Computed values

Q: What does hybrid DFT (HSE06) give for SrPtO3 in Cmcm?
A: The E_f is -1.54 eV per atom.

Q: What does DFT (r2SCAN) give for fluorite-type Sn₂Pt in Fm3̄m, no. 225?
A: The E_f is -0.44 eV per atom.

Task: estimate the r2SCAN+rVV10 result for In2GeS in I-42d.
Answer: E_f -0.33 eV per atom

Task: estimate the DFT (r2SCAN) result for AgY₃N in Imma, no. 74.
Answer: E_f -0.92 eV per atom

Q: What does r2SCAN+rVV10 give for BiHgLi₂ in Fm3̄m, no. 225?
A: The E_f is -0.41 eV per atom.

Q: What does DFT (r2SCAN) give for WLu₆O₁₂ in R3̄, no. 148?
A: The E_f is -3.60 eV per atom.

Task: estimate the DFT (r2SCAN) result for Cr₂Nb₂C₃ in C2/m, no. 12.
Answer: E_f -0.36 eV per atom

Task: estimate the DFT (r2SCAN) result for Al₂Ag₃Rb in Cmcm, no. 63.
Answer: E_f -0.10 eV per atom

Experimentally, Ni5La (P6/mmm) has a formation enthalpy of -158.9 kJ/mol, or -0.2745 eV/atom (298 K).
Task: estimate the DFT (r2SCAN) result for CaCu5-type Ni₅La in P6/mmm, no. 191.
Answer: E_f -0.23 eV per atom

Q: What does DFT (r2SCAN) give for Ga₅CuS₈ in C2, no. 5?
A: The E_f is -0.79 eV per atom.

Task: estimate the DFT (r2SCAN) result for InNb₂Ta in Cmmm, no. 65.
Answer: E_f -0.02 eV per atom

Task: estimate the DFT (r2SCAN) result for RuPb₂CaO₆ in R3̄, no. 148.
Answer: E_f -1.59 eV per atom

Task: estimate the DFT (r2SCAN) result for TcMo in Pm3̄m, no. 221.
Answer: E_f 0.07 eV per atom

Q: What does HSEsol give for Bi₂SrO₆ in P3̄1m, no. 162?
A: The E_f is -1.38 eV per atom.

Task: estimate the DFT (r2SCAN) result for InScS₃ in Cmc2₁, no. 36.
Answer: E_f -1.44 eV per atom

Task: estimate the r2SCAN+rVV10 result for Sn₂ZnCdSb₄ in I4̄, no. 82.
Answer: E_f -0.06 eV per atom

Q: What does r2SCAN+rVV10 give for ullmannite-type PdSbS?
A: The E_f is -0.46 eV per atom.

Q: What does r2SCAN+U give for LiMgFeO3 in Imm2?
A: The E_f is -2.31 eV per atom.

Q: What does DFT (r2SCAN) give for ZnPd₂ in Pnma, no. 62?
A: The E_f is -0.48 eV per atom.

Task: estimate the DFT (r2SCAN) result for WMg₃N₄ in Pmn2₁, no. 31.
Answer: E_f -1.08 eV per atom

Task: estimate the r2SCAN+rVV10 result for Ag₂Ba₂Se₃ in C2/m, no. 12.
Answer: E_f -1.41 eV per atom

Task: estimate the DFT (r2SCAN) result for Ga₂Zr₃ in P4/mbm, no. 127.
Answer: E_f -0.62 eV per atom

Q: What does r2SCAN+U give for TiMnCa₄O₈ in Cmmm, no. 65?
A: The E_f is -3.08 eV per atom.

Q: What does DFT (r2SCAN) give for GaIrSr₂ in R3m, no. 160?
A: The E_f is -0.51 eV per atom.

Task: estimate the DFT (r2SCAN) result for L21 GaTaNi₂.
Answer: E_f -0.37 eV per atom

Task: estimate the r2SCAN+rVV10 result for thortveitite-type Sc2Ge2O7 in C2/m.
Answer: E_f -2.81 eV per atom

Task: estimate the r2SCAN+rVV10 result for Ba6Rh2Ag in P-31m.
Answer: E_f -0.17 eV per atom

As measured, K3As (P63/mmc) has a formation enthalpy of -190 kJ/mol (298 K, thermochemical tables).
Task: estimate the r2SCAN+rVV10 result for K₃As in P6₃cm, no. 185.
Answer: E_f -0.47 eV per atom

Experiment gives TaB2 (P6/mmm) a formation enthalpy of -209.2 kJ/mol (hexagonal, 298 K).
Task: estimate the DFT (PBEsol) result for AlB2-type TaB2 in P6/mmm.
Answer: E_f -0.72 eV per atom

Q: What does r2SCAN+rVV10 give for SnIn₂Se₄ in Pnma, no. 62?
A: The E_f is -0.60 eV per atom.

In the lab, Fe2CaO4 (Pnma) shows a formation enthalpy of -363.37 kcal/mol (298 K).
Q: What does r2SCAN+U give for Fe₂CaO₄ in Pnma, no. 62?
A: The E_f is -2.19 eV per atom.

Q: What does r2SCAN+rVV10 give for ZnPtBa₂ in R3m, no. 160?
A: The E_f is -0.58 eV per atom.